DFT results

Task: estimate the DFT (r2SCAN) result for BePSc in P4/nmm, #129.
Answer: magnetic moment per atom 0.00 Bohr magnetons per atom

Q: What does hybrid DFT (HSE06) give for CaF$_{6}$LaLi in P3, #143?
A: The calculated lowest direct bandgap is 9.92 eV.

Q: What does DFT (r2SCAN) give for Ag$_{5}$La$_{12}$Ru$_{2}$ in Immm, #71?
A: The crystal density is 6.97 g/cm3, the ΔE vs. competing phases is 48 meV atom⁻¹, the atomisation energy per atom is 4.12 eV per atom and the N(E$_{F}$) is 0.80 per eV per atom.

Q: What does r²SCAN+rVV10 give for full-Heusler AuBiSr$_{2}$?
A: The volume is 30.9 A^3/atom.

Task: estimate the DFT (r2SCAN) result for NbO-type MoN.
Answer: volume 11.4 A^3/atom
Measurements on MoN (P63mc) find a volume of 10.01 Å³/atom (diffraction).

Q: What does hybrid DFT (HSE06) give for NaSr4N2I3 in R-3m?
A: The calculated E$_{g}$ is 2.70 eV.

Task: estimate the DFT (r2SCAN) result for CuGa$_{3}$Mn$_{4}$ in I4/mmm, #139.
Answer: calculated E$_{g}$ 0.00 eV

Q: What does DFT (r2SCAN) give for Be$_{6}$N$_{9}$Nb$_{2}$V in P1, #1?
A: The volume is 9.3 A^3/atom.

Task: estimate the DFT (r2SCAN) result for Cu$_{3}$Ho$_{4}$Os in Im-3m, #229 (remark: 4f moments left out).
Answer: magnetic moment per atom 0.00 Bohr magnetons per atom

Task: estimate the DFT (r2SCAN) result for CuF$_{6}$FeLi in C2, #5.
Answer: crystal density 3.92 g/cm3, ΔE vs. competing phases 52 meV atom⁻¹ and atomisation energy per atom 4.14 eV per atom

Q: What does DFT (r2SCAN) give for LuFe4Sn in F-43m?
A: The crystal density is 9.14 g/cm3, the atomisation energy per atom is 4.46 eV per atom and the N(E$_{F}$) is 0.70 per eV per atom.

Q: What does DD-r²SCANH with spin-orbit coupling give for SrCaSi in Pnma?
A: The excess of the smallest direct bandgap over the fundamental bandgap at the DD-r2SCANH level is 0.02 eV.